Formula, Space group, Method, Atomic volume [Å³ per atom], measured
monoclinic ZrCl4, P2/c, r²SCAN+D3(BJ), 27.3, volume = 27.82 Å³/atom (diffraction)
hcp Co, P63/mmc, GGA-PBEsol, 10.3, volume = 11.08 Å³/atom (diffraction)